First-principles data

Na2SrGeS4 (space group R3c) | BLYP | computed direct band gap: 2.35 eV; vs experimental value: band gap 3.8 eV (powder, optical absorption edge)
α-quartz-type gallium arsenate | DFT (LDA) | E_form: -1.74 eV atom⁻¹; vs experimental value: formation enthalpy -240.6 kcal/mol (298 K)
FeOCl (iron oxychloride) (space group Pmmn) | PBE0 | computed E_gap: 4.04 eV; vs experimental value: band gap 1.9 eV
Cs2Ag2TiS4 (space group P42/mcm) | r2SCAN0 | E_form: -1.26 eV atom⁻¹
Na2Be4(B2O5)(BO3)2 (space group P1), based on the r2SCAN crystal structure | DFT-HSE06 | computed E_gap: 6.86 eV
L21 Ni2NbGa | revPBE+D3 | average volume per atom: 12.8 A^3/atom
B6P (space group R-3m) | B3LYP | computed direct band gap: 4.09 eV
CsTmCdTe3 (space group Cmcm) | B3LYP (remark: 4f levels left out) | computed direct band gap: 2.74 eV; vs experimental value: band gap 2.01 eV (orthorhombic)